Simulation summary

| crystal | symmetry | case | method | remark | result | measured |
|---|---|---|---|---|---|---|
| MoPt3 | P4/mmm, #123 | - | r2SCAN | - | volume 15.2 Å³/atom | - |
| P2OS2 | Cmc21, #36 | - | r²SCAN+D3(BJ) | - | softest optical mode frequency at q = 0 (negative if unstable) 43.04 cm⁻¹ | - |
| AlCo6P4 | P-6m2 | - | PBEsol+DMFT | - | largest long-lived d-shell local moment in the paramagnetic state 0.139 Bohr magnetons; largest instantaneous d-shell magnetic moment 1.361 Bohr magnetons; quasiparticle mass enhancement 1.323 | - |
| ZrCu2Zn | Fm-3m, #225 | - | vdW-DF-C09 | - | formation energy from the elements -0.27 eV/atom | - |
| SO2 (sulfur dioxide) | Ama2, #40 | - | PBEsol | doubtful | volume 14.5 Å³/atom | SO2 (Aea2): volume = 18.45 Å³/atom (143 K, diffraction) |
| ZrV2S4Se2 | P-3m1, #164 | -2.25% biaxial strain in the (0001) plane | LDA | - | magnetic moment per atom 0.05 μB/atom | - |
| ZrAuIn | F-43m | - | PBEsol | - | formation energy from the elements -0.53 eV/atom | - |
| TiTa2Sb | Ama2, #40 | - | r2SCAN | doubtful | electron-phonon resistivity at 300 K 104.7 uOhm cm | - |
| ordered KSe0.75S0.25 | P3m1, #156 | - | PET-OMAD-S (machine-learned potential) | - | G_VRH 9.15 GPa; E_Hill 23.00 GPa; maximum zone-centre phonon frequency ω_max of the modelled cell 346.6 cm⁻¹; energy of mixing ΔE_mix (reference states: KS and KSe, both in space group P63/mmc) 5.757 meV atom⁻¹; Poisson's ratio from the Hill-averaged bulk and shear moduli 0.257; longitudinal sound velocity vl (polycrystalline) 3.176 km/s | - |
| CoRh2In | Fm-3m, #225 | - | PBEsol | - | B0 201 GPa | - |
| Ba3Sr3S2Se4 | C2, #5 | - | PBEsol | - | volume 31.3 Å³/atom | - |
| rhombohedral barium bismuthate | - | - | PBEsol | doubtful: the cell's symmetry or starting geometry may have kept it from a lower structure | softest optical mode frequency at q = 0 (negative if unstable) -36.57 cm⁻¹ | - |